[GGA-PBEsol] TiRhAs (space group Pnma, no. 62), compare: structure: PBEsol equilibrium volume = 14.66 Å^3/atom, formation energy calculated with the PBEsol functional = -0.942 eV per atom; vs measured: volume = 14.88 Å³/atom (diffraction)